Benchmark for CsSmMnSe3 (Cmcm)

### Volume
| source | value | notes |
|---|---|---|
| expt. | 31.32 Å³/atom | 153 K, diffraction |
| r2SCAN+rVV10 | 31.03 Å³/atom | calculated |
| DFT-r2SCAN | 32.09 Å³/atom | calculated |
| DFT-PBE | 32.43 Å³/atom | calculated |